When Si4GeSn3 (space group P2) (+2.4% uniaxial strain along [001]) is calculated with DFT (LDA), the DOS near EF (about ±0.2 eV) is 0.041 states/eV per atom.

We ran N12 on Zn3Au4Zr (space group P4/mmm) and found that its volume per atom is 16.7 Å^3/atom.

When BeMg3Se4 (space group R3m) is calculated with CAM-B3LYP+SOC, the volume per atom is 23.9 Å^3/atom.

We ran M11 on TaScCa2O6 (space group R-3) and found that its theoretical band-gap energy is 10.98 eV.

When K2InGaS4 (space group I-4) is calculated with MACE-MPA-0 (machine-learned potential) (remark: without LO-TO splitting), the maximum zone-center phonon frequency (no LO-TO splitting) is 326 cm-1.

When Ga3Pb3Ge2SbO14 (space group P321) is calculated with DFT-PBEsol, the formation enthalpy is -1.65 eV atom⁻¹.

When Ga2Al2PSb3 (space group Amm2) is calculated with DFT-r2SCAN, the volume per atom is 26.8 Å^3/atom.

When Sr2N2H (space group C2/c) is calculated with DFT-HSE06 (remark: without LO-TO splitting), the maximum zone-center phonon frequency (no LO-TO splitting) is 1308 cm-1.

We ran DFT-PBEsol on SnAg4In (space group C2/m) and found that its lowest zone-center optical phonon frequency (negative if imaginary) is 54.48 cm-1.

We ran DFT-HSE06 on AlGa2Sb2As (space group Imm2) (remark: doubtful: it includes the strain energy of another functional's geometry) and found that its formation enthalpy is -0.33 eV atom⁻¹.

We ran DFT-PBEsol on CdB2SiO6 (space group R-3) (on the lattice of CdB2GeO6) and found that its lowest zone-center optical phonon frequency (negative if imaginary) is 120.3 cm-1, its relative permittivity εr (electronic contribution, averaged over directions) is 3.592, its static refractive index n(0) averaged over directions is 1.895 and its birefringence (ne − no) is -0.108.

We ran DFT-PBEsol on GaO (space group Imm2) (uniaxial strain ε = -1% along [010]) (remark: without LO-TO splitting) and found that its maximum zone-center phonon frequency (no LO-TO splitting) is 619 cm-1.

We ran PET-OMat-S (machine-learned potential) on MgLi2SiTe4 (space group I-42m) and found that its B0 is 27 GPa.

When ZnCdHf (space group P4/nmm) (with the lattice vectors of HfAgZn) is calculated with DFT-PBEsol, the DOS near EF (about ±0.2 eV) is 0.566 states/eV per atom, the unscreened plasma energy averaged over polarisation directions is 4.527 eV, the bare in-plane plasma frequency ωp,ab is 4.889 eV, the c-axis Drude plasma frequency is 3.699 eV, the ⟨ρλ⟩ (orientational average) is 12.98 10⁻¹⁶ Ω m² and the resistivity–mean free path product in the basal plane is 11.01 10⁻¹⁶ Ω m².

When In4NiPd2 (space group R-3m) (with the lattice vectors of Pd2NiSn4) is calculated with DFT-r2SCAN (remark: without LO-TO splitting), the maximum zone-center phonon frequency (no LO-TO splitting) is 212 cm-1.

We ran DFT-r2SCAN on Hg3Zn2STe4 (space group Cm) and found that its density ρ is 6.945 g cm⁻³, its mean NN distance is 2.607 Å, its lattice parameter along the a axis is 14.64 Å, its lattice constant b is 4.423 Å, its unit cell dimension c is 10.81 Å and its conventional unit cell angle β is 119.4 degrees.

When MnTe (space group I-4m2) is calculated with SevenNet-0 (machine-learned potential), the volume per atom is 32.4 Å^3/atom. Measurements on MnTe (P63/mmc) find a volume of 25.20 Å³/atom (diffraction).

We ran DFT-HSE06 on SmKSe2 (space group R-3m) (at a pressure of 0.5 GPa) and found that its theoretical band-gap energy is 0.00 eV.

We ran DFT-PBEsol on TaCo2Al (space group Fm-3m) (-0.75% biaxial strain in the (001) plane) and found that its volume per atom is 12.7 Å^3/atom.

We ran r2SCAN+D3(BJ)-ATM on PtLi2O3 (space group C2/m) and found that its static εr is 16.6.

When Mg4K2Cs2SbAs3 (space group I4mm) (under biaxial strain of -0.75% in the (001) plane) is calculated with DFT-r2SCAN, the volume per atom is 30.7 Å^3/atom.

We ran DFT-HSE06 on InTl3K2Br6 (space group C2) and found that its theoretical min. direct gap is 3.292 eV.

When AgCuS4O10 (space group P-1) is calculated with MACE-MPA-0+D3(BJ) (machine-learned potential), the B0 is 22 GPa.

When Ag3CaSr2 (space group P4/mmm) is calculated with DFT (LDA), the DOS near EF (about ±0.2 eV) is 0.784 states/eV per atom.

We ran DFT-PBEsol on CdZn2TeO6 (space group R3) (remark: doubtful) and found that its relative permittivity εr (electronic contribution, averaged over directions) is 4.927 and its static refractive index n(0) averaged over directions is 2.220.

When BaSrSn2Te4 (space group P2/m) is calculated with mBEEF, the volume per atom is 37.1 Å^3/atom.

When CsCN (space group Pmmn) is calculated with DFT-HSE06 (remark: without LO-TO splitting), the maximum zone-center phonon frequency (no LO-TO splitting) is 2194 cm-1.

We ran DFT-HSE06 on Al5N2P2Sb (space group R3m) (uniaxial strain ε = +1.5% along [11-20]) and found that its E_strained − E_unstrained is 0.278 meV per atom and its σ (uniaxial, tension positive) is 1.036 GPa.

When PtRu3Zr2Si3 (space group Amm2) is calculated with DFT-r2SCAN, the density ρ is 9.331 g cm⁻³, the mean NN distance is 2.510 Å, the lattice parameter along the a axis is 3.826 Å, the lattice constant b is 10.71 Å, the unit cell dimension c is 6.642 Å and the avg. NN distance at the Pt site (5 neighbors) is 2.570 Å.

When Ti2Ta2CN3 (space group P3m1) is calculated with DFT-PBEsol (remark: without LO-TO splitting), the maximum zone-center phonon frequency (no LO-TO splitting) is 673 cm-1.

We ran DFT (LDA) on InAl2P2N (space group P3m1) (remark: doubtful: it includes the strain energy of another functional's geometry) and found that its formation enthalpy is -0.49 eV atom⁻¹.

When Co5TiS6 (space group P-31m) is calculated with DFT (LDA), the DOS near EF (about ±0.4 eV) is 0.902 states/eV per atom.